1. SrAs [No. 189]: DFT (r2SCAN) bulk modulus 43 GPa
2. CdPd2Gd2 [No. 127]: DFT (r2SCAN) size of the spin polarisation at Fermi level 0.0 %
3. InSbTe2 [No. 166]: r²SCAN+rVV10 density 6.51 g/cm³, energy above competing phases 88 meV/atom, cohesive energy 2.81 eV/atom, states at Fermi level 0.05 per eV per atom
4. Rh3GdB [No. 221]: DFT (r2SCAN) largest atomic moment 7.06 μB, magnetisation 1.00 T, size of the spin polarisation at Fermi level 15 %, lead of parallel spins over the best other order 15 meV per magnetic atom [experiment: saturation moment per atom = 1.384 μB (cubic perovskite, powder, in a saturating field, SQUID magnetometry)]
5. MgBe2H6 [I4/mcm]: DFT (r2SCAN) density 1.16 g/cm³, energy above competing phases 69 meV/atom, cohesive energy 2.67 eV/atom
6. Pt4DyK [No. 216]: DFT (PBE) (remark: 4f moments left out) net magnetic moment 0.00 μB per atom
7. FeNa3O4 [No. 31]: r²SCAN+U density 2.74 g/cm³
8. Nb3S5 [No. 8]: DFT (PBE) formation energy -1.10 eV per atom
9. LiEuF3 [Pnma]: DFT (r2SCAN) volume 11.8 Å³ per atom
10. Sr2Co2O5 [Ima2]: DFT (r2SCAN) formation energy -2.10 eV per atom
11. Pd2SeSCl2 [Cm]: r²SCAN+rVV10 net magnetic moment 0.00 μB per atom
12. WCaN2 [No. 194]: DFT (r2SCAN) formation energy -1.09 eV per atom
13. CrCoO4 [No. 63], element: Li: r²SCAN+U mean binding energy of Li in the voids 2.99 eV per atom, mean voltage on filling with Li 2.99 V, swelling on filling with Li 3.0 %, Li atoms taken up per formula unit 1, energy above rivals once filled with Li 111 meV per atom
14. EuPtCd2Ge [I4mm]: DFT (r2SCAN) largest atomic moment 6.79 μB, magnetisation 0.00 T, size of the spin polarisation at Fermi level 0.0 %, lead of parallel spins over the best other order -3 meV per magnetic atom
15. Fe2KF6 [No. 74]: r²SCAN+U net magnetic moment 0.00 μB per atom
16. La(OH)3·5H2O [No. 8]: r²SCAN+rVV10 density 2.22 g/cm³, energy above competing phases 26 meV/atom, cohesive energy 3.99 eV/atom
17. TiFe2NiO6 [No. 7]: r²SCAN+U formation energy -2.06 eV per atom
18. VTiP [No. 62]: DFT (r2SCAN) bulk modulus 197 GPa
19. Bi2PbF8 [No. 12]: r²SCAN+rVV10 density 8.20 g/cm³, energy above competing phases 36 meV/atom, cohesive energy 4.01 eV/atom
20. RhHfYAs2 [No. 160]: DFT (r2SCAN) formation energy -1.25 eV per atom
21. Co2FeP6 [No. 14]: DFT (r2SCAN) formation energy -0.49 eV per atom
22. MgZnF4 [I-4m2]: DFT (PBE) formation energy -2.88 eV per atom
23. Ru2MgU [No. 225]: DFT (PBE) net magnetic moment 0.30 μB per atom
24. Pr2Si4N7 [F-43m]: DFT (PBE) volume 12.7 Å³ per atom